Calculations on Y6Ir2Ge [Immm] with r2SCAN meta-GGA yield a reflectance (λ = 450 nm) of 47 %, a reflectance (λ = 550 nm) of 51 %, a reflectance (λ = 633 nm) of 52 % and a reflectance (λ = 650 nm) of 53 %.

With r²SCAN+rVV10, we obtain for TbPo [Fm-3m] an absorptive part of the interband relative permittivity at 3 eV of 4.9 and an absorptive part of the interband relative permittivity at 5 eV of 12.

Calculations on RhSe4 [P2_1/c] with r²SCAN+rVV10 yield an E_form of -0.27 eV per atom.

With r2SCAN meta-GGA, we obtain for Ba4ZrO6 [R-3c] a conduction-band effective mass parallel to the ab plane of 5.1 m0 and a c-axis electron effective mass of 7.4 m0.

Calculations on C5H7N5O6 [P-1] with r²SCAN+rVV10 yield a V/N of 8.7 Å3/atom. Experiment gives it a volume of 9.41 Å³/atom (294 K, diffraction).

With r2SCAN meta-GGA, we obtain for Na3As [Fm-3m] a CBM effective mass of 0.10 m0.

With r2SCAN meta-GGA, we obtain for Hf3Ni12Zn [P4/mmm] a Hf 5d electron count per atom (filled states) of 3.3, a Hf 5d-band center vs. EF (occupied states) of -3.24 eV, a Ni 3d electron count per atom (filled states) of 8.9, a Ni 3d-band center vs. EF (occupied states) of -1.99 eV, a Zn 3d electron count per atom (filled states) of 10 and a Zn 3d-band center vs. EF (occupied states) of -7.17 eV.

With r2SCAN meta-GGA, we obtain for K2La2IrO7 [R-3c] a magnitude of e²qQ/h at the La site of 70.6 MHz and a highest nuclear quadrupole resonance frequency of lanthanum of 15.1 MHz.